SevenNet-l3i5 (machine-learned potential) gives the point defect F_O (next to 2 Hf) in Ba₃HfTi₂O₉ (space group Cmm2, No. 35) (on 1 of 18 sublattice sites) a substitutional energy of -0.1 eV.
r²SCAN predicts that the point defect O_N in Ta₄CN₂ (space group I4/mmm, No. 139) (dopant: O, 10%) has a lattice parameter along the a axis of 4.416 angstrom, a cell length c of 8.633 angstrom, a ⟨d⟩ from the doped site to its 6 NNs of 2.271 angstrom and a relative variation of the volume per atom of 0.168 %.
r²SCAN predicts that a (0 1 0) slab of WNb (space group Cmmm, No. 65) (slab thickness = 13.7 Å) (remark: doubtful: it includes the strain energy of another functional's geometry) has a γ_surf of 2.8 J m⁻².
PET-OMat-S (machine-learned potential) gives Ti₄CoAlN₂ (space group P-6m2, No. 187) an elastic constant C44 of 71.36 GPa, a Hill-averaged Poisson ratio of 0.276, a polycrystalline longitudinal sound velocity of 7.413 km/s, a transverse wave speed cT in a polycrystalline solid of 4.126 km/s and a θD from elastic constants of 589.8 K.
r²SCAN predicts that Pt₄Te₇S (space group P3, No. 143) has a DOS near EF (about ±0.4 eV) of 0.358 states/eV per atom.
WC gives a (1 0 0) slab of CuSeS (space group Pca2₁, No. 29) (slab thickness = 6.0 Å) a calculated band gap Eg of 0.0 eV. Experiment gives bulk CuSeS (phase not stated) a band gap of 0 eV (a metal, no gap).
HSE gives the point defect Sb_S⁰ (next to 1 Bi and 2 Sb) in a sheet of BiSbS₃ (simulation box of 20 atoms) a calculated largest gap near EF of 0.941 eV, a calculated HOMO-LUMO energy gap ΔEHL of 0.219 eV, a net spin magnetic moment per cell of 1 μB and a largest local spin magnetic moment μ_spin of 0.179 μB.
LDA gives W₃ReS₈ (space group Pmm2, No. 25) a DOS near EF (about ±0.4 eV) of 0.223 states/eV per atom.
GGA-PBEsol gives TaWMo (space group Fmm2, No. 42) a DOS near EF (about ±0.2 eV) of 0.471 states/eV per atom and a Fermi velocity averaged over the Fermi surface of 7.754 10⁵ m/s.
GGA-PBEsol gives zinc-blende CdSe (space group F-43m) a CBM effective mass of 0.05 m0. In experiments on CdSe (F-43m), the electron mass is 0.119 m_e (film, doped, 10.5 nm, 4.2 K, cyclotron resonance).
GGA-PBE predicts that a (0001) slab of α-quartz SiO₂ (slab thickness = 7.3 Å) (remark: doubtful: it includes the strain energy of another functional's geometry) has a γ_surf of 2.2 J m⁻². As measured, SiO2 (quartz, P3121) has a mean surface energy of 0.78 J/m² (powder).
r²SCAN gives a (1 0 0) slab of TaNbN (space group P4/nmm, No. 129) (slab thickness = 7.9 Å) a DOS near EF (about ±0.2 eV) of 0.642 states/eV per atom.
r²SCAN predicts that LuAu₂In (space group Fm-3m, No. 225) has a lattice parameter along the a axis of 6.870 angstrom. In experiments on LuAu2In (Fm-3m), a = 6.822 Å (diffraction).
r²SCAN gives ThSi2 (space group I41/amd) a DOS near EF (about ±0.2 eV) of 0.652 states/eV per atom.
RPBE gives a (0 1 0) slab of TiNbSi₄ (space group Amm2, No. 38) (slab thickness = 7.0 Å) a DOS near EF (about ±0.2 eV) of 0.505 states/eV per atom.
PBE+D3(BJ) predicts that the point defect V_Se⁰ (next to 2 Bi and 4 Sb) in Bi₂Sb₂Se₃Te₃ (space group P1, No. 1) (simulation box of 30 atoms) has an average nearest-neighbor outward relaxation at the defect site of -0.092 angstrom and a maximum change in position of a host atom of 0.486 angstrom.
GGA-PBE predicts that a (1 0 0) slab of HfZrNbN₃ (space group P2₁/m, No. 11) (slab thickness = 5.6 Å) has a workfunction of 4.4 eV.
r²SCAN gives a (0001) slab of omega-Zr (slab thickness = 14.5 Å) a workfunction of 3.3 eV. Measurements on Zr (P63/mmc) find a work function of 4.21 eV (polycrystal, thermionic).
GGA-PBE predicts that a (1 0 0) slab of Ga₃NAs₂ (space group Imm2, No. 44) (slab thickness = 7.6 Å) has a conduction band minimum below the vacuum level of 4.0 eV.
PET-MAD-S 1.6 (machine-learned potential) gives ZrHf₅C₂N₄ (space group C2/m, No. 12) a formation energy per atom of -1.7 eV per atom.
r²SCAN predicts that a (11-20) slab of NiFe (space group R-3m, No. 166) (slab thickness = 5.0 Å) has a workfunction of 4.3 eV.
GGA-PBEsol gives the point defect Ni_Se⁰ in NiSbSe (space group P2₁3, No. 198) (24-atom cell, chemical potentials of the pure elements) a defect formation energy of 2.1 eV.
GGA-PBEsol gives a neutral Co vacancy in CoAl (space group R-3m) (32-atom cell, Al-rich) a defect formation energy of 1.0 eV.
r²SCAN predicts that a neutral B vacancy in AlB2-type HfB2 (space group P6/mmm) (24-atom cell) has a DOS near EF (about ±0.4 eV) of 0.225 states/eV per atom.